Simulation summary

r2SCAN gives alpha-Sr₂VO₄ (+0.75% biaxial strain in the (001) plane) a lattice constant a of 3.827 Å, a lattice constant c of 12.66 Å, a density of 5.200 g/cm³, a mean distance to the nearest neighbour of 2.101 Å, a shortest distance from Sr to its first shell of neighbours of 2.490 Å and a longest distance from Sr to its first shell of neighbours of 2.710 Å. Measurements on unstrained Sr2VO4 (I4/mmm) find a = 3.837, c = 12.543 Å (powder, 280 K, high-resolution synchrotron XRD).
r2SCAN predicts that trigonal ordered Sn₁.₅Si₁.₅Pb (P3m1, no. 156) has a lattice constant a of 4.406 Å, a lattice constant c of 14.52 Å, a density of 5.816 g/cm³, a mean distance to the nearest neighbour of 2.640 Å, a shortest distance from Pb to its first shell of neighbours of 2.695 Å and a longest distance from Pb to its first shell of neighbours of 2.932 Å.
r2SCAN predicts that trigonal Hf₃B₂N (P3̄m1, no. 164) (-1.2% uniaxial strain along [0001]) has a lattice constant a of 3.323 Å, a lattice constant c of 8.177 Å, a density of 12.13 g/cm³, a mean distance to the nearest neighbour of 2.342 Å, a shortest distance from B to its first shell of neighbours of 2.367 Å and a longest distance from B to its first shell of neighbours of 2.376 Å.
r2SCAN gives triclinic CuGeSiP₃ (P1, no. 1) (Cm order with 71% unlike pairs) a lattice constant a of 3.727 Å, a lattice constant b of 5.318 Å, a lattice constant c of 6.449 Å, a density of 3.863 g/cm³ and a mean distance to the nearest neighbour of 2.247 Å.